Computed values

SevenNet-0 (machine-learned potential) run on Hf6CN2 (P-31m), (10-10) in-plane biaxial strain of -0.5% finished: volume per atom = 15.7 Å³/atom
HSE06 run on NiPt2Cu3 (Pmmm) finished: net magnetization = 0.26 Bohr magnetons per atom
PBEsol run on VW2AlC2 (P63/mmc) finished: E_f = -0.23 eV per atom
DD-r2SCANH run on Al2BAs3 (Imm2) finished: calculated direct band gap = 1.814 eV
PBEsol run on A-gadolinium(III) oxide finished: volume per atom = 13.9 Å³/atom; vs expt.: Gd2O3 (Ia-3): volume = 15.80 Å³/atom (293 K, diffraction)
G0W0+BSE run on pyrite-type GeN2, -3% [111] uniaxial strain, lateral dimensions fixed finished: optical reflectivity at a wavelength of 589 nm = 18.75 %, refractive index at 589 nm = 2.527
HSE06 run on Li3NbO4 (I-43m) finished: calculated direct band gap = 5.646 eV, isotropic shear modulus μ (Hill approximation) = 64.06 GPa, VRH-averaged elastic modulus E = 159.4 GPa, C11 = 153.8 GPa, C12 = 78.69 GPa, C44 = 91.64 GPa
PBEsol run on ScB6As7 (R3) finished: lowest zone-center optical phonon frequency (negative if imaginary) = 70.06 cm-1, average high-frequency dielectric constant = 12.55, long-wavelength refractive index n∞ averaged over polarisation directions = 3.542
LDA run on demicheleite-(Br) (BiSBr) (Pnma) (remark: doubtful) finished: hole effective mass mh* harmonically averaged over directions = 0.875 m₀
rVV10 run on C8H10 (P2_1/c), under 4 GPa (remark: doubtful) finished: hole effective mass mh* harmonically averaged over directions = 3.433 m₀
HSE06+BSE run on MgLa2SnO6 (R-3), on the lattice of MgLa2VO6 (remark: doubtful) finished: ground-state direct-exciton binding energy = 0.750 eV, photon energy of the first optically allowed exciton resonance = 5.720 eV, n(589 nm) with excitonic effects = 2.049
HSE06 run on CaCo2Ga2 (I4/mmm), in the unit cell of CaCo2Si2 finished: bulk modulus B0 = 146 GPa
PBEsol run on Ru2AgCu3 (Amm2), -1.5% uniaxial strain parallel to [001] finished: DOS within ~0.2 eV of EF = 1.121 states/eV per atom, strain energy = 1.508 meV atom⁻¹, longitudinal stress in uniaxial tension (+) or compression (−) = -2.574 GPa
PET-MAD-S 1.6+D3(BJ) (machine-learned potential) run on GaAl3BAs5 (R3m), R3m order with 29% unlike pairs finished: volume per atom = 20.8 Å³/atom
vdW-DF run on Sc5Co (C2/m), +1% biaxial strain in the (001) plane finished: DOS within ~0.2 eV of EF = 1.351 states/eV per atom
HSE06 run on barium titanium trisulfide (P4mm) finished: E_f = -1.78 eV per atom
r2SCAN run on RbKAg2Cl6 (P-1), under 4 GPa finished: optical reflectivity at a wavelength of 589 nm = 9.794 %, refractive index at 589 nm = 1.160, k at 589 nm = 0.692, refractive index at 193 nm = 2.059, k at 193 nm = 0.240
PBEsol run on PbNiC2O6 (R-3m), under 2.5 GPa finished: volume per atom = 11.0 Å³/atom
HSE06 run on K2HfBr5I (I4mm), in the unit cell of Tl2HfBr5I finished: calculated direct band gap = 3.694 eV, median energy of optical excitations = 8.679 eV
r2SCAN run on ordered Ge2.5Si2.5C2 (R3m), under 8 GPa finished: change in cell volume = -7.033 %
HSE06 run on Sc6Zr3SO2 (C2/m) finished: volume per atom = 19.0 Å³/atom
PET-OMat-S (machine-learned potential) run on Ti2NbTe4 (C2/m) (remark: without LO-TO splitting) finished: highest Γ-point phonon frequency = 254 cm-1
PBEsol run on stannite Cu2ZnGeS4 (I-42m) finished: E_onset (α = 10 μm⁻¹) = 1.453 eV, optical reflectivity at a wavelength of 589 nm = 26.68 %, refractive index at 589 nm = 2.945, k at 589 nm = 0.710, refractive index at 193 nm = 2.379, k at 193 nm = 1.980; vs expt.: Cu2ZnGeS4 (phase not stated): refractive index = 2.65 (at 886 nm, at photon energy 1.4 eV)
SevenNet-0 (machine-learned potential) run on Sc2CrAg (P4/mmm) finished: isotropic shear modulus μ (Hill approximation) = 14.44 GPa, VRH-averaged elastic modulus E = 40.83 GPa, C11 = 131.1 GPa, C12 = 69.53 GPa, C13 = 59.65 GPa, C33 = 88.16 GPa